With DFT-r2SCAN, we obtain for Mg₂ScNbO₆ (space group R3) a calculated density of 4.29 g/cc, an energy relative to competing phases of 20 meV atom⁻¹ and an E_coh of 6.28 eV/atom. With r2SCAN, averaged at 300 K, we obtain for RbFeZnAs₂ (space group I-4m2) a direction-averaged hole mass of 0.54 m_0. Calculations on TiNbMoB2 (space group Pmc21) with DFT-r2SCAN yield a r2SCAN square-wire resistivity ρ (w = 8 nm, T = 300 K) of 20.7 μΩ·cm. Calculations on CsYHgSe₃ (space group Cmcm) with DFT-HSE06 yield a calculated minimum direct energy gap of 2.36 eV. Experiment gives it a band gap of 2.54 eV (single crystal, (001) face, single-crystal optical absorption). Calculations on ZnC₄O₄ (space group I-4) with DD-r2SCANH with spin-orbit coupling yield a calculated energy gap of 5.34 eV. With DFT-r2SCAN, we obtain for TlZn(CN)3 (space group R-3c) a formation enthalpy of 0.30 eV/atom. Calculations on Ag₂ZnTeI₂ (space group Pmn2₁) with r2SCAN+rVV10 yield a calculated density of 5.73 g/cc, an energy relative to competing phases of 41 meV atom⁻¹ and an E_coh of 2.57 eV/atom. Calculations on TcSiP (space group Cm) with DFT-r2SCAN yield a calculated density of 6.18 g/cc, an energy relative to competing phases of 46 meV atom⁻¹, an E_coh of 5.29 eV/atom and a N(EF) of 0.13 per eV per atom. With r2SCAN+rVV10, we obtain for Ga₇Al (space group Pm) a V/N of 19.0 Å³/atom. With DFT-r2SCAN, we obtain for Cs₃AuPb₄ (space group Pmmn) a formation enthalpy of -0.40 eV/atom. With DFT-HSE06, we obtain for Cs₂Li₂TiO₄ (space group P-1) a high-frequency dielectric constant ε∞ of 2.98, a frequency of the lowest Γ-point optical mode of 47 cm-1 and a highest zone-centre vibrational frequency including the LO shift of 811 cm-1. Calculations on Li₉Zn₂P₂F₇ (space group Pm) with DFT-r2SCAN yield a calculated density of 3.07 g/cc, an energy relative to competing phases of 30 meV atom⁻¹ and an E_coh of 3.89 eV/atom.